Calculated properties

SCAN run on cubic perovskite rubidium triiodoplumbate finished: electron effective mass m* = 0.17 m0
r2SCAN meta-GGA run on TaNb2N3 (space group P2/m) finished: ΔH_f = -1.08 eV atom⁻¹
PET-OMat-S (machine-learned potential) run on B2 TiNi (space group Pm-3m) finished: bulk modulus K = 154 GPa; vs lab value: bulk modulus 140 GPa (B2)
DFT-LDA run on ordered WS0.5Se1.5 (space group Pmn21), biaxially strained by -2.25% in the (001) plane finished: harmonic mean of the directional hole effective masses = 0.937 m0
DFT-LDA run on beta-HGaO2 finished: ΔH_f = -1.90 eV atom⁻¹; vs lab value: HGaO2 (Pnma): formation enthalpy -705.1 kJ/mol (powder, from solubility measurements and heat-capacity entropy)
PET-MAD-S 1.6 (machine-learned potential) run on TaVO5 (space group Pm) finished: mean atomic volume = 12.5 Å3/atom; vs lab value: TaVO5 (Pnma): volume 16.19 Å³/atom (diffraction)
PET-OMat-S (machine-learned potential) run on CoCuGa3 (space group P3m1) finished: bulk modulus K = 111 GPa
MACE-MPA-0 (machine-learned potential) run on YSiGeNbS8 (space group I-4m2) finished: mean atomic volume = 22.5 Å3/atom
SevenNet-0 (machine-learned potential) run on paraelectric lithium metaniobate finished: ΔH_f = -2.48 eV atom⁻¹; vs lab value: LiNbO3 (rhombohedral, R3c): formation enthalpy -1342 kJ/mol (powder, 298 K, oxide melt solution calorimetry with thermochemical cycle)
GGA-PBEsol run on Mg2SnS3 (space group Immm) finished: harmonic mean of the directional hole effective masses = 0.225 m0
GGA-PBEsol run on cadmium metasilicate (CdSiO3) (space group C2/m), biaxially strained by -4.5% in the (100) plane finished: calculated smallest valence-to-conduction band gap at the same k-point = 2.095 eV; vs lab value: unstrained CdSiO3 (P21/c): band gap 5.1 eV (powder, 10 K, synchrotron UV-VUV luminescence excitation edge)
GGA-PBE run on scandium(III) nitride (ScN) (space group Fm-3m), fixed NbN cell finished: average DOS within approximately ±0.2 eV of the Fermi level = 0.026 states/eV per atom
DFT-LDA run on A15 V3Au finished: calculated E_g = 0.00 eV; vs lab value: band gap 0 eV (A15, a metal, no gap)
GGA-PBE run on hafnium(IV) oxide (HfO2) (space group P42/nmc), biaxially strained by -1.5% in the (110) plane finished: a = 3.572 Å, unit-cell edge length c = 5.154 Å, ρ_calc = 10.63 g/cm^3, average nearest-neighbor distance ⟨d_NN⟩ = 2.063 Å, shortest O–neighbor distance in the first coordination shell = 2.063 Å, longest center-to-vertex distance in the O coordination polyhedron = 2.063 Å; vs lab value: unstrained HfO2 (phase not stated): density 10.2 g/cm³
MACE-MPA-0 (machine-learned potential) run on Cd4SbB3O10 (space group Cm) finished: mean atomic volume = 12.8 Å3/atom
MACE-MPA-0 (machine-learned potential) run on AgCrSSe (space group R3m) finished: VRH shear modulus G = 22.37 GPa, isotropic Young's modulus in the Voigt–Reuss–Hill (VRH) scheme = 60.60 GPa, elastic modulus C11 = 92.94 GPa, elastic modulus C12 = 43.91 GPa, elastic modulus C13 = 57.68 GPa, elastic modulus C33 = 139.6 GPa
GGA-PBE run on Gd2O2Se (space group P-3m1), -2.4% uniaxial strain along [0001] finished: a = 3.933 Å, unit-cell edge length c = 6.748 Å, ρ_calc = 7.814 g/cm^3, average nearest-neighbor distance ⟨d_NN⟩ = 2.425 Å, shortest O–neighbor distance in the first coordination shell = 2.283 Å, longest center-to-vertex distance in the O coordination polyhedron = 2.341 Å; vs lab value: unstrained Gd2O2Se (hexagonal La2O3 type, P-3m1): a = 3.873, c = 6.854 Å
PBE+U run on Ag2FeAs2O7 (space group Imma) finished: largest atomic spin magnetic moment = 3.740 Bohr magnetons
r2SCAN meta-GGA run on tungsten(V) oxide (W2O5) (space group Cmmm) finished: average DOS within approximately ±0.4 eV of the Fermi level = 0.266 states/eV per atom
GGA-PBE run on RhNiCu (space group P3m1), fixed CoNiCu cell finished: net magnetization = 0.31 μB per atom
DFT-LDA run on NbMo (space group Cmm2) finished: average DOS within approximately ±0.2 eV of the Fermi level = 0.677 states/eV per atom
optB88-vdW run on HfCl4 (space group P2/c), -2% uniaxial strain along [001] finished: electron effective mass m* = 2.49 m0
MACE-MPA-0 (machine-learned potential) run on lanthanum lutetium oxide (LaLuO3) (space group P3m1), +1.6% biaxial (0001) strain at constant perpendicular cell length (remark: without LO-TO splitting) finished: highest phonon wavenumber at q = 0 (without LO–TO splitting) = 495 cm⁻¹
MACE-MPA-0 (machine-learned potential) run on ordered Hf0.5Ti0.5SeTe (space group P2/m) finished: mean atomic volume = 28.4 Å3/atom
GGA-PBE run on ordered Mg0.5Zn0.5O (space group Pm), biaxially strained by -1% in the (010) plane finished: a = 5.636 Å, cell length b = 3.335 Å, unit-cell edge length c = 10.35 Å, ρ_calc = 4.154 g/cm^3, average nearest-neighbor distance ⟨d_NN⟩ = 1.986 Å, shortest Zn–neighbor distance in the first coordination shell = 1.993 Å
GGA-PBEsol run on MgLaLuGe2 (space group Cmmm) finished: average DOS within approximately ±0.2 eV of the Fermi level = 0.306 states/eV per atom
r2SCAN meta-GGA run on BaFe2Ga2O7 (space group C2/c) finished: calculated lowest unoccupied minus highest occupied band energy on the Brillouin-zone sampling grid (can exceed the band gap, 0 if smaller than 0.1 eV) = 2.62 eV
GGA-PBE run on BaSi6N8 (space group Imm2) finished: harmonic mean of the directional hole effective masses = 1.751 m0
r2SCAN meta-GGA run on Hf3Ge3Si6N16 (space group P1) finished: ρ_calc = 5.534 g/cm^3, average nearest-neighbor distance ⟨d_NN⟩ = 1.768 Å, a = 6.044 Å, cell length b = 8.060 Å, unit-cell edge length c = 8.123 Å, average nearest-neighbor distance at the 4-coordinate Hf site = 2.021 Å
GGA-PBE run on InGa2N3 (space group P63mc) finished: a = 3.336 Å, unit-cell edge length c = 16.40 Å, ρ_calc = 6.226 g/cm^3, average nearest-neighbor distance ⟨d_NN⟩ = 1.993 Å, shortest N–neighbor distance in the first coordination shell = 1.945 Å, longest center-to-vertex distance in the N coordination polyhedron = 2.197 Å
rev-vdW-DF2 run on YSc2N3 (space group Immm) (remark: without LO-TO splitting) finished: highest phonon wavenumber at q = 0 (without LO–TO splitting) = 544 cm⁻¹
r2SCAN meta-GGA run on Ca4Cr2O7 (space group Cmce) finished: net magnetization = 0.00 μB per atom